Calculated properties

crystal  symmetry  case  theory  remark  result  measured
RuNi2Ga  Fm-3m  -  DFT-PBEsol  -  DOS within ~0.2 eV of E$_F$ 1.423 states/eV per atom; mean magnitude of the group velocity on the Fermi surface 1.512 10⁵ m/s; spin polarization near E$_F$ -42.49 %; highest spin magnetic moment among all atomic sites 0.574 μB  -
HfO$_4$Sn  Cmmm  (001)-plane biaxial strain: +3%, cell clamped out of plane  HSE06@PBE  -  theoretical direct band gap 3.713 eV  -
ordered In$_{0.5}$Ga$_{0.5}$N  P$\bar{4}$m2  ε$_{biax}$ = -2% in the (001) plane  DFT-r2SCAN  -  total energy per atom referenced to zero strain 6.858 meV atom⁻¹; average in-plane stress (tensile positive) -4.290 GPa  -
AlAs$_2$GaIn$_2$P$_2$  Pm  ε$_{biax}$ = +2.4% in the (010) plane  DFT-PBE  -  total energy per atom referenced to zero strain 11.16 meV atom⁻¹; average in-plane stress (tensile positive) 2.961 GPa  -
Mg3Sb2  P-3m1  on the lattice of Mg3Bi2  PET-OMAD-S (machine-learned potential)  -  elastic tensor component C$_{44}$ 10.22 GPa; polycrystalline Poisson's ratio ν (Hill average) 0.341; polycrystalline longitudinal sound velocity 3.624 km s⁻¹; shear sound speed (polycrystalline) 1.781 km s⁻¹; θ$_D$ from elastic constants 197.2 K  unstrained Mg3Sb2 (P-3m1): longitudinal speed of sound = 3.794 km/s (polycrystal, resonant ultrasound spectroscopy), transverse speed of sound = 1.984 km/s (polycrystal, resonant ultrasound spectroscopy), Debye temperature = 241 K (single crystal, calorimetric, T^3 term of low-temperature heat capacity)
Pt$_3$Sn$_2$Zn$_3$  Pmm2  -  DFT-PBEsol  -  E$_{form}$ -0.30 eV atom⁻¹  -
HfPtS$_2$Se$_2$  -  two-dimensional crystal  DFT (LDA)  -  theoretical band-gap energy 0.54 eV  -
Hf2ZrNbS8  P-3m1  -  PBE+D3(BJ)  -  V/N 20.8 A^3/atom  -
AsS$_6$SbV$_2$  Cm  -  DFT (LDA)  -  DOS within ~0.2 eV of E$_F$ 0.599 states/eV per atom; spin polarization near E$_F$ 95.35 %; highest spin magnetic moment among all atomic sites 1.663 μB  -
FeNiSe$_2$  P$\bar{3}$m1  -  DFT-PBEsol  -  E$_{form}$ -0.21 eV atom⁻¹  -
ordered Sc$_{0.5}$Al$_{0.5}$N  I4$_1$/amd  -  revPBE  -  theoretical direct band gap 1.113 eV  -
MnFe2Ni3  Pmmm  -0.75% biaxial strain in the (100) plane  DFT-PBEsol  -  cell length a 2.460 Å; unit-cell parameter b 3.521 Å; lattice parameter c 7.318 Å; volumetric mass density 8.979 g/cm^3; ⟨d$_{NN}$⟩ 2.436 Å; minimum first-shell distance around Mn 2.443 Å  -
BiCl$_6$Tl$_3$  Fm$\bar{3}$m  -  DFT-r2SCAN  -  m$_e$* 0.69 m0  -
CsCl-type ClLi  -  -  GW (G₀W₀@LDA)  -  theoretical direct band gap 7.595 eV  ClLi (rock salt, Fm-3m): band gap = 9.4 eV (mostly low-temperature values)
IrSi$_4$V$_2$Zr  Pm  -  DFT-PBEsol  -  E$_{form}$ -0.51 eV atom⁻¹  -
Ga3Se2S  Cm  -  PBE+D3(BJ)  -  m$_e$* 0.14 m0  -
CHf$_3$N$_2$  P2$_1$/m  ε$_{biax}$ = +2% in the (001) plane  BLYP  -  DOS within ~0.4 eV of E$_F$ 0.261 states/eV per atom  -
Au7Cu  C2/m  -  DFT-PBEsol  -  E$_{form}$ 0.00 eV atom⁻¹  -
SiO2  P6222  at 4 GPa  non-SCC DFTB (tight binding)  -  V/N 12.7 A^3/atom  SiO2 (P6222) at ambient pressure: volume = 13.23 Å³/atom (diffraction)
O$_6$Pb$_2$SnTi  P4/mmm  -  DFT-PBE  -  theoretical band-gap energy 1.85 eV  -
wurtzite MgTe  P63mc  -  DFT-PBE  without LO-TO splitting  highest optical phonon frequency at Γ 254 cm⁻¹  -
Ta2O5  C2/m  +1.6% uniaxial strain along [010], other dimensions held  DFT-PBEsol  -  total energy per atom referenced to zero strain 2.874 meV atom⁻¹; σ (uniaxial, tension positive) 3.423 GPa  -
TiCr3O6  R3  +4.5% shear strain between [1-100] and [0001]  DFT-PBE  -  theoretical band-gap energy 0.00 eV  -
Zn2SSe  P3m1  +2% biaxial strain in the (0001) plane  DFT-PBEsol  -  hole eff. mass (directional harmonic avg.) 0.331 m0; total energy per atom referenced to zero strain 6.052 meV atom⁻¹; average in-plane stress (tensile positive) 2.725 GPa  -
FePtNi6  P4/mmm  -  PET-OMat-S (machine-learned potential)  without LO-TO splitting  highest optical phonon frequency at Γ 273 cm⁻¹  -
barium calcium ruthenium oxide BaCaRu₂O₆  Imm2, No. 44  on the lattice of BaSrRu2O6  DFT (LDA)  -  ⟨d$_{NN}$⟩ 2.069 Å; mean bond length between the Ca site and its 12 nearest neighbours 2.766 Å  -
chalcopyrite CuGaSe2  I-42d  +3% biaxial strain in the (001) plane, other dimensions held  MACE-MPA-0 (machine-learned potential)  -  total energy per atom referenced to zero strain 15.11 meV atom⁻¹; average in-plane stress (tensile positive) 3.305 GPa  -
MgZnO2  R3m  -  DFT-PBEsol  -  V/N 11.9 A^3/atom  -
ScCuOTe  Pmm2  -  SevenNet-l3i5 (machine-learned potential)  -  bulk modulus 50 GPa  -
Mg2TiGeO6  R3  -3% biaxial strain in the (0001) plane, other dimensions held  DFT-HSE06  -  theoretical band-gap energy 5.35 eV  -
K2PdCl4  P4/mmm  +1.5% biaxial strain in the (001) plane, other dimensions held  DFT-PBEsol  -  total energy per atom referenced to zero strain 1.014 meV atom⁻¹; average in-plane stress (tensile positive) 0.487 GPa  -
BaSrZr2O6  P4/mmm  -  DFT-PBEsol  -  Hill-averaged shear modulus G$_H$ 95.21 GPa; E$_{Hill}$ 239.2 GPa; elastic tensor component C$_{11}$ 331.2 GPa; elastic tensor component C$_{12}$ 80.68 GPa; elastic tensor component C$_{13}$ 78.68 GPa  -